First-principles data

Within GGA-PBEsol, L12-ordered Pd3Co is found to have a density of states N(E) averaged over approximately E_F ± 0.2 eV of 1.569 states/eV per atom, a near-E_F spin polarization of -65.03 % and a largest local spin magnetic moment μ_spin of 2.079 μ_B. When Pd3Co (alloy, Fm-3m) is measured, the ordered moment is 2 μB (for Co, neutron diffuse scattering).

Within r²SCAN, AlGa3P2Sb2 (No. 35) (+1.5% axial strain in the [001] direction) is found to have a minimum optical phonon frequency ω_min at the Γ point (imaginary modes negative) of 71.48 1/cm.

Y6P3TeS2 (No. 12) (shear strain of +3.38% between the [100] and [010] directions) was studied in PET-OMAD-S (machine-learned potential) (remark: without LO-TO splitting), where its top zone-centre optical mode equals 356 1/cm.

BiSc4Te4 (No. 12) was studied in r²SCAN, where its density of states N(E) averaged over approximately E_F ± 0.2 eV equals 0.368 states/eV per atom.

Within GGA-PBEsol, Pd2PtHf (No. 123) (remark: without LO-TO splitting) is found to have a top zone-centre optical mode of 202 1/cm.

Zn4SeS2Te (No. 8) was studied in r2SCAN+D4, where its cell volume per atom equals 22.3 Å3/atom.

SnGdC (No. 129) was studied in HSE (remark: doubtful: it relaxed to a cell whose proportions differ from the given one's by over 8%), where its net spin moment equals 2.32 μ_B/atom.

Within HSE, iron(II) oxide (FeO) (No. 36) (at the lattice parameters of CoO) is found to have a net spin moment of 0.00 μ_B/atom.

Within HSE, BaSrZnTeO6 (F-43m) is found to have a formation energy per atom of -2.03 eV per atom.

Within optB88-vdW, HfTiTe6 (Pm) is found to have a density of states N(E) averaged over approximately E_F ± 0.2 eV of 0.338 states/eV per atom.

Within GGA-PBEsol, KGaSnSeS3 (P1) is found to have a transverse sound velocity v_t of the polycrystalline aggregate of 1.666 km s⁻¹ and a θ_D from the mean sound velocity of 181.2 K.

SnLaAl (No. 139) was studied in SevenNet-0 (machine-learned potential), where its cell volume per atom equals 26.7 Å3/atom.

Within GGA-PBEsol, SnAu4Ag (No. 216) is found to have a density of states N(E) averaged over approximately E_F ± 0.4 eV of 0.468 states/eV per atom and a highest Gamma-point phonon wavenumber of the calculated cell of 227.1 1/cm.

Zn2CuCd (No. 123) was studied in HSE (remark: doubtful), where its average electron speed at the Fermi level equals 14.38 10⁵ m/s.

Within r2SCAN+D3(BJ)-ATM+SOC, rock-salt hafnium nitride is found to have a density of states N(E) averaged over approximately E_F ± 0.2 eV of 0.288 states/eV per atom, an average electron speed at the Fermi level of 11.14 10⁵ m/s, a Drude ħω_p (rms average over x, y and z) of 9.248 eV and a (ρλ)_avg over directions of 6.726 10⁻¹⁶ Ω m². In experiments on HfN (Fm-3m), the plasma energy is 8.01 eV (film, 295 K, Drude-Lorentz fit to published optical spectra).

In6NP5 (Pmm2) was studied in HSE, where its calculated lowest direct bandgap equals 0.418 eV.